stannite-type CZGS, sheared by +1.5% between the [001] and [100] axes / DFT (PBEsol) / onset of strong absorption (10 per μm) 1.519 eV / reflectance at 589 nm 26.78 % / refractive index at 589 nm 2.969 / extinction coefficient at 589 nm 0.684 / refractive index at 193 nm 2.442 / extinction coefficient at 193 nm 1.943; vs measured: unstrained Cu2ZnGeS4 (I-4): refractive index 2.65 (at 886 nm, variable-angle spectroscopic ellipsometry)
Sr3Zn3SeTeS4 (C2) / PET-MAD-S 1.6 (machine-learned potential) / shear modulus (Hill average) 31.48 GPa / Young's modulus (Hill average) 79.74 GPa / Poisson's ratio (Hill average) 0.267 / longitudinal speed of sound in a polycrystal 4.694 km/s / transverse speed of sound in a polycrystal 2.648 km/s / elastic Debye temperature 302.1 K
ReVW2S8 (Imm2) / DFT (PBEsol) / mean electron effective mass 0.71 m_e
Hf$_8$Cr (#139) / DFT (PBEsol) (remark: doubtful: the cell is unstable against strain in DFT) / elastic constant C11 -22.48 GPa / elastic constant C12 245.3 GPa / elastic constant C13 88.43 GPa / elastic constant C33 151.6 GPa / elastic constant C44 47.38 GPa
BaMoO$_4$ (barium molybdate(VI)) (#88), 16 GPa / PET-MAD-S 1.6 (machine-learned potential) / shear modulus (Hill average) 18.54 GPa / Young's modulus (Hill average) 52.93 GPa / elastic constant C11 166.5 GPa / elastic constant C12 148.3 GPa / elastic constant C13 95.99 GPa / elastic constant C33 126.8 GPa
BaCdPt (#129) / DFT (PBEsol) / lowest optical phonon at the zone centre (negative if imaginary) 57.61 cm⁻¹
TiAg (R-3m) / PBEsol+DMFT / largest lasting moment of a d shell in the paramagnet 0.324 μB / largest instantaneous moment of a d shell 1.726 μB / mass enhancement of the quasiparticles 1.274
Ga3Sc4BN8 (P3m1) / r2SCAN meta-GGA (remark: doubtful) / hole mass (harmonic mean over directions) 0.634 m_e
MgZnTe$_2$O$_8$ (#3), with the lattice vectors of MgZnW$_2$O$_8$ / DFT (PBEsol) / lowest optical phonon at the zone centre (negative if imaginary) 144.7 cm⁻¹ / mean electronic relative permittivity 4.587 / long-wavelength refractive index (mean over directions) 2.142
C$_8$H$_7$Cl$_4$N$_2$O$_2$ (#11) / rVV10 / density of states within about 0.4 eV of the Fermi level 0.062 states/eV per atom
Nb3Al4 (Immm) / SevenNet-0 (machine-learned potential) (remark: doubtful: it relaxed to a cell whose proportions differ from the given one's by over 8%) / formation energy -0.25 eV/atom
InGa3P2As2 (P3m1) / B1WC / calculated smallest direct gap 1.396 eV